Computed values

Task: estimate the rev-vdW-DF2 result for trigonal SSe₇Sn₂V₂ [P3m1] (in the Ti₂V₂SSe₇ lattice).
Answer: density of states within about 0.4 eV of the Fermi level 0.658 states/eV per atom, spin polarisation near the Fermi level -8.24 % and largest spin moment on one atom 0.790 μB

Q: What does PET-MAD-S 1.6 (machine-learned potential) give for alpha-NbPt₃ ((100) in-plane biaxial strain of -1%)?
A: The volume is 15 Å³/atom.
Experimentally, unstrained NbPt3 (P21/m) has a volume of 15.35 Å³/atom (diffraction).

Task: estimate the rev-vdW-DF2+SOC result for tetragonal GeNbTa [I4/mmm].
Answer: density of states within about 0.2 eV of the Fermi level 0.555 states/eV per atom

Task: estimate the BEEF-vdW result for cubic Co₂GeIn [Fm-3m].
Answer: density of states within about 0.2 eV of the Fermi level 0.445 states/eV per atom, mean Fermi velocity 4.669 10⁵ m/s, spin polarisation near the Fermi level 7.20 %, elastic constant C11 192.5 GPa, elastic constant C12 99.55 GPa and elastic constant C44 0.10 GPa

Q: What does MVS give for cubic Co₂CrGe [Fm-3m]?
A: The computed band gap is 0.0 eV.

Q: What does r2SCAN meta-GGA give for orthorhombic NiRh₆V₅ [Immm]?
A: The lattice constant a is 3.856 Å, the lattice constant b is 7.158 Å, the lattice constant c is 11.44 Å, the density is 9.789 g/cm³, the mean distance to the nearest neighbour is 2.573 Å and the shortest distance from Ni to its first shell of neighbours is 2.578 Å.

Q: What does PBEsol+DMFT give for MnPd7 [R-3m]?
A: The computed band gap is 0.0 eV.

Q: What does PET-MAD-S 1.6 (machine-learned potential) give for trigonal B₄Ga₂N₃P₃ [P3m1] (remark: without LO-TO splitting)?
A: The top optical phonon is 1201 cm-1.

Q: What does HSE06 hybrid DFT give for ZrGa2-type Al₂Ti (at 6 gigapascals)?
A: The computed band gap is 0.0 eV.

Task: estimate the SG4 result for hexagonal Sb₃Te₄ [P6₃/m].
Answer: density of states within about 0.4 eV of the Fermi level 0.511 states/eV per atom

Q: What does r2SCAN meta-GGA give for rhombohedral Fe₂MgO₆Ta [R3] (remark: not the ground state)?
A: The energy of formation is -2.4 eV/atom.

Task: estimate the r2SCAN meta-GGA result for orthorhombic Al₆NiRu₅ [Cmmm].
Answer: density of states within about 0.4 eV of the Fermi level 0.570 states/eV per atom

Task: estimate the r2SCAN meta-GGA result for trigonal Li₁₄Mn₂O₉ [P-3] ((0001) in-plane biaxial strain of +3%).
Answer: largest spin moment on one atom 4.001 μB, energy relative to the unstrained cell 7.256 meV/atom and mean in-plane stress, positive in tension 4.017 GPa

Q: What does HSE06 hybrid DFT give for rhombohedral Ni₂RhSc₄Zn [R-3m]?
A: The density of states within about 0.2 eV of the Fermi level is 0.467 states/eV per atom.

Q: What does r2SCAN meta-GGA give for tetragonal AsBiTl₂ [I-42d] ((110) in-plane biaxial strain of +2.4%)?
A: The volume is 37 Å³/atom.

Q: What does DFT (PBEsol) give for monoclinic Ag₂AuCu₃Zn₈ [Pm] (at 2.5 gigapascals)?
A: The computed band gap is 0.0 eV.

Q: What does MACE-MPA-0 (machine-learned potential) give for tetragonal CrNb₂V [P4/mmm]?
A: The shear modulus (Hill average) is 28.16 GPa, the Young's modulus (Hill average) is 80.60 GPa, the elastic constant C11 is 329.9 GPa, the elastic constant C12 is 128.1 GPa, the elastic constant C13 is 132.0 GPa and the elastic constant C33 is 312.5 GPa.

Q: What does r2SCAN meta-GGA give for rhombohedral Cl₆In₂KY [R3] (strained +4.5% in shear between [1-100] and [0001]) (remark: doubtful: two programs disagree under PBEsol)?
A: The mean electron mass is 0.98 m_e.

Task: estimate the DFT (PBEsol) result for melilite-type Ge₂MnOS₆Sr₂ (ferromagnetically ordered).
Answer: net moment 0.4 μB/atom

Task: estimate the RS-DDH result for tetragonal AgFPbTe [P4/nmm].
Answer: computed smallest direct gap 1.957 eV

Task: estimate the MACE-MPA-0 (machine-learned potential) result for ScMn3Ag12 [P4/mmm] (remark: not the ground state).
Answer: shear modulus (Hill average) 25.14 GPa, Young's modulus (Hill average) 68.46 GPa, elastic constant C11 98.43 GPa, elastic constant C12 71.79 GPa, elastic constant C13 75.68 GPa and elastic constant C33 99.32 GPa

Q: What does DFT (PBEsol) give for hexagonal ditantalum nitride [P-31m] ((0001) in-plane biaxial strain of -1.5%) (remark: doubtful)?
A: The energy relative to the unstrained cell is 8.754 meV/atom.

Task: estimate the LAK result for rhombohedral FeO₆Sc₂Sr [R-3].
Answer: largest spin moment on one atom 1.919 μB

Task: estimate the HSEsol result for La4RuAg3 [Pmm2].
Answer: volume 27 Å³/atom

Q: What does HSE06+D3 give for orthorhombic I₃OP [Pmn2₁] (uniaxial [001] strain of +1.5%)?
A: The energy relative to the unstrained cell is 0.326 meV/atom and the uniaxial stress, positive in tension is 0.088 GPa.

Q: What does SevenNet-0 (machine-learned potential) give for tetragonal Hf₃Mn₂Pd [P4/mmm] ((110) in-plane biaxial strain of +1%)?
A: The energy relative to the unstrained cell is 1.645 meV/atom and the mean in-plane stress, positive in tension is 1.572 GPa.

Task: estimate the MACE-MPA-0 (machine-learned potential) result for orthorhombic CuGe₄Lu₂Rh [Amm2] (uniaxial [010] strain of -2%).
Answer: energy relative to the unstrained cell 0.504 meV/atom and uniaxial stress, positive in tension -0.489 GPa

Task: estimate the MACE-MPA-0 (machine-learned potential) result for cubic AlMnNbRh [F-43m].
Answer: energy of formation -0.5 eV/atom

Task: estimate the HSE06 hybrid DFT result for orthorhombic Al₂N₃Sc [Amm2].
Answer: computed band gap 3.3 eV

Task: estimate the HSE06+D3(BJ) result for TiMo2S2Se4 [P3m1] (remark: doubtful: it includes the strain energy of another functional's geometry).
Answer: energy of formation -0.9 eV/atom

Task: estimate the r2SCAN meta-GGA result for La2CuO4 [Cmce] (-1.5% uniaxial strain along [010]).
Answer: density of states within about 0.4 eV of the Fermi level 0.151 states/eV per atom, energy relative to the unstrained cell 1.994 meV/atom and uniaxial stress, positive in tension -2.818 GPa

Q: What does MACE-MPA-0 (machine-learned potential) give for tetragonal Gd₂HfN₂S₂ [I4/mmm]?
A: The lowest optical phonon at the zone centre (negative if imaginary) is -94.44 cm⁻¹.